DFT results

HSE03 run on Ba3Ca3Bi2SbH3 (R32), at 4 GPa (remark: without LO-TO splitting) finished: highest zone-center phonon = 1001 cm⁻¹
hybrid DFT (HSE06) run on ScMnPt2 (I4/mmm, no. 139) (remark: without LO-TO splitting) finished: highest zone-center phonon = 279 cm⁻¹
DFT (r2SCAN) run on Cu2Ge (Fm-3m, no. 225) (remark: without LO-TO splitting) finished: highest zone-center phonon = 226 cm⁻¹
DFT (r2SCAN) run on Cu2TiSTe2 (C2/m, no. 12) (remark: without LO-TO splitting) finished: highest zone-center phonon = 319 cm⁻¹
DFT (PBEsol) run on MgSO4 (I-4), -1% uniaxial strain along [001] (remark: without LO-TO splitting) finished: highest zone-center phonon = 1112 cm⁻¹; vs experiment: unstrained MgSO4 (Pnma): highest zone-centre phonon 1256 cm⁻¹ (powder, Raman spectroscopy)
rVV10 run on GeBi2Te4 (R-3m, no. 166), -0.5% uniaxial strain along [0001] (remark: without LO-TO splitting) finished: highest zone-center phonon = 140 cm⁻¹; vs experiment: unstrained GeBi2Te4 (R-3m): highest zone-centre phonon 159.8 cm⁻¹ (single crystal, 4 K, Raman scattering)
PET-OMat-S (machine-learned potential) run on SrSc2ZrO6 (P-3m1) (remark: without LO-TO splitting) finished: highest zone-center phonon = 807 cm⁻¹
DFT (r2SCAN) run on Ca4AsBiO (I4mm, no. 107) (remark: without LO-TO splitting) finished: highest zone-center phonon = 363 cm⁻¹
DFT (r2SCAN) run on chalcopyrite CdGeP2, -0.5% biaxial strain in the (001) plane (remark: without LO-TO splitting) finished: highest zone-center phonon = 384 cm⁻¹
DFT (PBEsol) run on PdSnSb (F-43m, no. 216) (remark: without LO-TO splitting) finished: highest zone-center phonon = 130 cm⁻¹
DFT (PBEsol) run on CuHg2InTe4 (I-42m, no. 121) (remark: without LO-TO splitting) finished: highest zone-center phonon = 169 cm⁻¹
DFT (PBEsol) run on KAgF2 (R-3m, no. 166) (remark: without LO-TO splitting) finished: highest zone-center phonon = 482 cm⁻¹
optB88-vdW run on TiSnPtSe6 (P312), at 3 GPa (remark: without LO-TO splitting) finished: highest zone-center phonon = 228 cm⁻¹
r2SCAN+D3(BJ)-ATM run on Li5AgH4At2 (C222) (remark: without LO-TO splitting) finished: highest zone-center phonon = 906 cm⁻¹
DFT (PBEsol) run on Ga4N3P (Pm, no. 6), on the lattice of Al4N3P (remark: without LO-TO splitting) finished: highest zone-center phonon = 674 cm⁻¹
DFT (PBEsol) run on LaTiPt2Ge2 (P-3m1, no. 164) (remark: without LO-TO splitting) finished: highest zone-center phonon = 229 cm⁻¹
DFT (PBEsol) run on ordered Ti0.5Zr0.5GeSi (F222, no. 22) (remark: without LO-TO splitting) finished: highest zone-center phonon = 387 cm⁻¹
DFT (r2SCAN) run on Pt4AgTiCu4 (Pmmm, no. 47), at 20 GPa (remark: without LO-TO splitting) finished: highest zone-center phonon = 305 cm⁻¹
DFT (PBEsol) run on ordered Mg2Ta0.5Nb0.5N3 (Cm, no. 8), at 10 GPa (remark: without LO-TO splitting) finished: highest zone-center phonon = 845 cm⁻¹
DFT (PBEsol) run on BiGaO3 (Pcca) (remark: without LO-TO splitting) finished: highest zone-center phonon = 704 cm⁻¹
DFT (r2SCAN) run on Sr3AsCl3 (Pm-3m, no. 221) (remark: without LO-TO splitting) finished: highest zone-center phonon = 179 cm⁻¹
DFT (PBEsol) run on TiZnIn2 (P4/mmm, no. 123) (remark: doubtful: differences from other cells or methods may come from unequal k-meshes, smearings or other settings; without LO-TO splitting) finished: highest zone-center phonon = 240 cm⁻¹
DFT (r2SCAN) run on InTaO4 (I4_1/a, no. 88) (remark: without LO-TO splitting) finished: highest zone-center phonon = 798 cm⁻¹; vs experiment: InTaO4 (P2/c): highest zone-centre phonon 829 cm⁻¹ (powder, Raman scattering)
r2SCAN+D3(BJ) run on PSeCl (P3m1, no. 156), on the lattice of AsSeCl (remark: without LO-TO splitting) finished: highest zone-center phonon = 362 cm⁻¹
SevenNet-0+D3(BJ) (machine-learned potential) run on Mg4CdZnO6 (C2/m, no. 12) (remark: without LO-TO splitting) finished: highest zone-center phonon = 619 cm⁻¹
DFT (PBEsol) run on CaAg5In (I-4m2, no. 119) (remark: without LO-TO splitting) finished: highest zone-center phonon = 211 cm⁻¹
DFT (PBEsol) run on CdCuOS (P4/nmm), +1.5% biaxial strain in the (100) plane, other dimensions held (remark: without LO-TO splitting) finished: highest zone-center phonon = 571 cm⁻¹
DFT (r2SCAN) run on Cd2ZnSeTe2 (I-4m2, no. 119), on the lattice of Hg2ZnSeTe2 (remark: without LO-TO splitting) finished: highest zone-center phonon = 183 cm⁻¹
hybrid DFT (HSE06) run on chalcopyrite AgInS2, +3% shear strain between [100] and [001] (remark: without LO-TO splitting) finished: highest zone-center phonon = 331 cm⁻¹
DFT (r2SCAN) run on Ba3Au2Cd2As4 (P-3m1, no. 164), on the lattice of Ba3Au2Zn2As4 (remark: without LO-TO splitting) finished: highest zone-center phonon = 180 cm⁻¹
DFT (PBEsol) run on YAlAs2 (P3m1, no. 156) (remark: without LO-TO splitting) finished: highest zone-center phonon = 328 cm⁻¹
DFT (PBEsol) run on Hg2Mg4SeTe5 (P3m1, no. 156) (remark: without LO-TO splitting) finished: highest zone-center phonon = 293 cm⁻¹